DFT results

When Mg₃ZnSe₄ [P4/mmm] is calculated with SevenNet-l3i5 (machine-learned potential), the Hill-averaged shear modulus GH is 33.30 GPa, the Young's modulus (Voigt–Reuss–Hill average) is 85.64 GPa, the single-crystal elastic constant C11 is 112.5 GPa, the single-crystal elastic constant C12 is 39.69 GPa, the single-crystal elastic constant C13 is 47.49 GPa and the single-crystal elastic constant C33 is 105.6 GPa.

We ran HSE03 on Hf₂N₂S [Immm] (fixed Hf₂N₂Se cell) and found that its calculated energy band gap is 2.99 eV.

We ran r2SCAN+D3(BJ) on SiGeS₂Se₂ [Imma] and found that its maximum zone-centre phonon frequency ω_max of the modelled cell is 547.0 cm⁻¹ and its mixing energy relative to SiSSe and GeSSe in the Cmmm structure is 0.870 meV/atom.

We ran MS2 on Ba₄TeSeH₄ [Cmmm] (remark: doubtful) and found that its mh* (harmonic average over directions) is 1.016 mₑ.

When RbKZnSn [P2₁/m] (+2.4% (001) biaxial strain) is calculated with CHGNet 0.3.0+D3(BJ) (machine-learned potential) (remark: doubtful: it relaxed to a cell whose proportions differ from the given one's by over 8%; without LO-TO splitting), the highest Γ-point phonon frequency is 161 cm⁻¹.

We ran HISS on LiNbO₂ [P6₃/mmc] (+1% (101̄0) biaxial strain) and found that its mean atomic volume is 9.5 Å3/atom. Measurements on unstrained LiNbO2 (P63/mmc) find a volume of 9.66 Å³/atom (diffraction).

When TlIn₂H₃F₆ [C2/m] is calculated with r2SCAN meta-GGA, the calculated energy band gap is 2.52 eV.

We ran vdW-DF-cx on Ta₃Ru [Fm3̄m] and found that its mean atomic volume is 16.4 Å3/atom.